Calculations on Mg6InSn (space group P4/mmm) with r2SCAN yield an a of 4.450 Å, a lattice parameter c of 8.957 Å, a crystal density of 3.552 g/cc and an average distance from each atom to its closest neighbor of 3.146 Å.
With PBEsol, we obtain for rocksalt caesium bromide an a of 7.201 Å, a crystal density of 3.785 g/cc, an average distance from each atom to its closest neighbor of 3.601 Å and a mean separation ⟨d⟩ between cesium and its 6 closest neighbors of 3.601 Å. In experiments on it, a = 7.23 Å (β, rock-salt). In experiments on CsBr (phase not stated), the density is 4.44 g/cm³ (cubic).
Calculations on CuBS2 (space group I-42d) (+3% uniaxial strain along [001]) with PBEsol yield an a of 4.899 Å, a lattice parameter c of 9.282 Å, a crystal density of 4.130 g/cc, an average distance from each atom to its closest neighbor of 2.022 Å, a minimum first-shell coordination distance d_min of B of 1.949 Å and a d_max from B to its first coordination shell of 1.949 Å. In the lab, unstrained CuBS2 (I-42d) shows a = 5.044, c = 8.947 Å (powder X-ray diffraction).
With PBEsol, we obtain for GaFeMn2 (space group #216) (remark: doubtful) an a of 5.670 Å, a crystal density of 8.578 g/cc and an average distance from each atom to its closest neighbor of 2.455 Å.
Calculations on PdIrSi (space group #216) with r2SCAN yield an a of 5.634 Å, a crystal density of 12.13 g/cc and an average distance from each atom to its closest neighbor of 2.440 Å.
With r2SCAN, we obtain for Zn4Mg4S5Se3 (space group #160) an a of 3.973 Å, a lattice parameter c of 78.38 Å, a crystal density of 3.515 g/cc and an average distance from each atom to its closest neighbor of 2.402 Å.
Calculations on MgTe (magnesium telluride) (space group #166) with r2SCAN+D3(BJ) yield an a of 4.618 Å, a lattice parameter c of 21.31 Å, a crystal density of 3.846 g/cc and an average distance from each atom to its closest neighbor of 2.779 Å. Experimentally, MgTe (wurtzite, P63mc) has a density of 3.85 g/cm³.
Calculations on Zn2Cd3SSe4 (space group Imm2) with HSE06 yield an a of 4.169 Å, a b lattice parameter of 20.96 Å, a lattice parameter c of 5.915 Å, a crystal density of 5.244 g/cc, an average distance from each atom to its closest neighbor of 2.500 Å and a minimum first-shell coordination distance d_min of Zn of 2.467 Å.
With r2SCAN, we obtain for zincblende SnGe an a of 6.128 Å, a crystal density of 5.524 g/cc, an average distance from each atom to its closest neighbor of 2.653 Å, a minimum first-shell coordination distance d_min of Ge of 2.653 Å and a d_max from Ge to its first coordination shell of 2.653 Å.
Calculations on MnK2Cl4Br2 (space group #139) (+2.4% biaxial strain in the (001) plane) with HSE06 yield an a of 7.273 Å, a lattice parameter c of 9.879 Å, a crystal density of 2.763 g/cc, an average distance from each atom to its closest neighbor of 2.606 Å, a minimum first-shell coordination distance d_min of K of 3.578 Å and a d_max from K to its first coordination shell of 3.636 Å.
With HSE06, we obtain for Sr4BiTe2Br (space group I4/mmm) an a of 6.666 Å, a lattice parameter c of 13.51 Å, a crystal density of 4.950 g/cc and an average distance from each atom to its closest neighbor of 3.306 Å.
Calculations on 3R-tantalum disulphide (space group #160) (-1% uniaxial strain along [0001]) with r2SCAN+D3(BJ) yield an a of 3.320 Å, a lattice parameter c of 18.13 Å, a crystal density of 7.054 g/cc, an average distance from each atom to its closest neighbor of 2.465 Å, a minimum first-shell coordination distance d_min of Ta of 2.464 Å and a d_max from Ta to its first coordination shell of 2.466 Å. Measurements on unstrained TaS2 (3R, R3m) find a = 3.32, c = 17.9 Å. Measurements on unstrained TaS2 (trigonal) find a density of 7.16 g/cm³ (powder, x-ray diffraction).